Computed values

formula, symmetry, system, experimental value, method, remark, magnetic moment [Bohr magnetons per atom]
cubic Mn2CoGa intermetallic, F-43m, -, "saturation moment per atom = 0.5125 μB (polycrystal, 5 K, SQUID VSM magnetisation)", OFR2, "doubtful: the run may have ended in a false, metastable or unconverged electronic or spin state", 1.93
Cs2KCuF6 double perovskite, -, under biaxial strain of -1.6% in the (111) plane, -, r2SCAN, -, 0.20
cubic MnFe3 intermetallic, Pm-3n, -, -, LAK, -, 2.86
monoclinic BaCoSO, P21/m, -, -, OFR2, -, 0.00
rhombohedral BaMoF6 (barium molybdenum fluoride), R-3m, -, -, PBEsol, -, 0.25
hexagonal CsEuS2 (cesium europium sulfide), P63/mmc, -, -, HISS, -, 1.50
tetragonal Ba2VO4 (barium vanadium oxide), I4/mmm, under biaxial strain of +1% in the (100) plane, -, optB86b-vdW+U, -, 0.14
hexagonal MoCu2Al intermetallic, P63/mmc, -, -, PBEsol, -, 0.21
tetragonal Fe4Al3 intermetallic, I4/mmm, uniaxial [001] strain of +4.5%, -, v2-sregTM, -, 1.24
cubic Mn3Cu intermetallic, Pm-3m, -, -, r2SCAN, -, 2.49
tetragonal ZrVBi intermetallic, I4/mmm, -, -, r²SCAN+D3(BJ)-ATM, -, 0.25
CoWMo6, C2/m, -, -, PBEsol+SOC, not the ground state, 0.23